Task: estimate the rev-vdW-DF2 result for Mo$_2$STe$_3$ (space group P3m1, No. 156).
Answer: length of lattice vector a 3.451 angstrom, lattice constant c 27.26 angstrom, mass per unit volume 7.167 g/cm³, mean nearest-neighbour distance 2.638 angstrom, minimum first-shell distance around S 2.458 angstrom and longest center-to-vertex distance in the S coordination polyhedron 2.459 angstrom

Task: estimate the HSE06 result for Ga$_3$Al$_3$Sb$_2$PAs$_3$ (space group Cm, No. 8) (-3% [100] uniaxial strain).
Answer: length of lattice vector a 6.878 angstrom, lattice parameter b 12.42 angstrom, lattice constant c 7.070 angstrom, mass per unit volume 4.568 g/cm³, mean nearest-neighbour distance 2.436 angstrom and minimum first-shell distance around P 2.350 angstrom

Q: What does r2SCAN give for Sc4PAsBi2 (space group P2/m) (-2% biaxial strain in the (010) plane)?
A: The length of lattice vector a is 6.759 angstrom, the lattice parameter b is 4.043 angstrom, the lattice constant c is 6.982 angstrom, the mass per unit volume is 6.472 g/cm³, the mean nearest-neighbour distance is 2.736 angstrom and the minimum first-shell distance around P is 2.652 angstrom.

Q: What does r2SCAN give for Cu$_2$HgGeSe$_3$Te (space group Cm, No. 8) (+3.6% [010] uniaxial strain)?
A: The length of lattice vector a is 8.369 angstrom, the lattice parameter b is 8.627 angstrom, the lattice constant c is 6.869 angstrom, the mass per unit volume is 6.394 g/cm³, the mean nearest-neighbour distance is 2.477 angstrom and the minimum first-shell distance around Cu is 2.421 angstrom.

Task: estimate the r2SCAN result for Pd6AuCu (space group P4/mmm) (+2.4% uniaxial strain along [001]).
Answer: length of lattice vector a 3.868 angstrom, lattice constant c 7.968 angstrom, mass per unit volume 12.52 g/cm³, mean nearest-neighbour distance 2.722 angstrom, minimum first-shell distance around Cu 2.718 angstrom and longest center-to-vertex distance in the Cu coordination polyhedron 2.735 angstrom

Task: estimate the HSE06 result for Cs$_2$H$_2$Te (space group C2/c, No. 15) ((010) in-plane biaxial strain of -1%).
Answer: length of lattice vector a 11.00 angstrom, lattice parameter b 6.360 angstrom, lattice constant c 10.87 angstrom, mass per unit volume 3.691 g/cm³, mean nearest-neighbour distance 2.520 angstrom and minimum first-shell distance around Cs 3.627 angstrom

Q: What does r²SCAN+D3(BJ) give for Sb$_2$Ga$_2$SSe$_5$ (space group P-3m1, No. 164) (+1% [11-20] uniaxial strain)?
A: The length of lattice vector a is 3.812 angstrom, the lattice constant c is 18.79 angstrom, the mass per unit volume is 5.652 g/cm³, the mean nearest-neighbour distance is 2.663 angstrom, the minimum first-shell distance around Sb is 2.738 angstrom and the longest center-to-vertex distance in the Sb coordination polyhedron is 2.868 angstrom.

Q: What does PBEsol give for Y$_2$Ir$_2$Co (space group Immm, No. 71) (5 GPa)?
A: The length of lattice vector a is 4.055 angstrom, the lattice parameter b is 5.421 angstrom, the lattice constant c is 8.247 angstrom, the mass per unit volume is 11.38 g/cm³, the mean nearest-neighbour distance is 2.606 angstrom and the minimum first-shell distance around Y is 2.829 angstrom.

Task: estimate the r2SCAN result for Ni$_3$Al (space group I4/mmm, No. 139).
Answer: length of lattice vector a 3.621 angstrom, lattice constant c 6.712 angstrom, mass per unit volume 7.665 g/cm³ and mean nearest-neighbour distance 2.468 angstrom
Experimentally, Ni3Al (Pm-3m) has a density of 7.5 g/cm³.

Task: estimate the r2SCAN result for Zr$_4$NiGaN$_2$ (space group P-6m2, No. 187) ((0001) in-plane biaxial strain of +0.75%).
Answer: length of lattice vector a 3.287 angstrom, lattice constant c 13.32 angstrom, mass per unit volume 6.950 g/cm³, mean nearest-neighbour distance 2.413 angstrom, minimum first-shell distance around Ni 2.667 angstrom and longest center-to-vertex distance in the Ni coordination polyhedron 2.667 angstrom

Q: What does r2SCAN give for ScGaN$_2$ (space group P3m1, No. 156) (3 GPa)?
A: The length of lattice vector a is 3.355 angstrom, the lattice constant c is 5.226 angstrom, the mass per unit volume is 4.650 g/cm³ and the mean nearest-neighbour distance is 1.979 angstrom.

Q: What does r²SCAN+D3(BJ) give for Hg2SO4 (space group P2/c)?
A: The length of lattice vector a is 6.336 angstrom, the lattice parameter b is 4.390 angstrom, the lattice constant c is 8.366 angstrom, the mass per unit volume is 7.103 g/cm³, the mean nearest-neighbour distance is 1.688 angstrom and the ∠(a, c) of the conventional cell is 92.41 deg.
Measurements on it find a = 6.277, b = 4.429, c = 8.36 Å (single crystal, 295 K, single-crystal X-ray diffraction, on the paper's own axes).

Task: estimate the HSE06 result for PbCd$_2$ZnSe$_4$ (space group Pm, No. 6) (ordered, space group Pm, 62% unlike pairs).
Answer: length of lattice vector a 7.439 angstrom, lattice parameter b 4.264 angstrom, lattice constant c 7.361 angstrom, mass per unit volume 5.822 g/cm³ and mean nearest-neighbour distance 2.595 angstrom

Task: estimate the PBEsol result for ScMnAsO (space group P4/nmm, No. 129) (+−+− spin arrangement).
Answer: length of lattice vector a 3.729 angstrom, lattice constant c 8.225 angstrom, mass per unit volume 5.542 g/cm³ and mean nearest-neighbour distance 2.254 angstrom

Q: What does PBEsol give for Co2CrGaO6 (space group R3)?
A: The length of lattice vector a is 4.857 angstrom, the lattice constant c is 13.16 angstrom, the mass per unit volume is 6.217 g/cm³, the mean nearest-neighbour distance is 1.905 angstrom, the minimum first-shell distance around Cr is 1.926 angstrom and the longest center-to-vertex distance in the Cr coordination polyhedron is 1.963 angstrom.

Task: estimate the PBEsol result for YFe$_2$Ge$_2$ (space group I4/mmm, No. 139).
Answer: length of lattice vector a 3.951 angstrom, mass per unit volume 7.418 g/cm³, mean nearest-neighbour distance 2.462 angstrom, minimum first-shell distance around Fe 2.308 angstrom and longest center-to-vertex distance in the Fe coordination polyhedron 2.308 angstrom
Experimentally, it has a = 3.966, c = 10.43 Å (polycrystal, powder X-ray diffraction).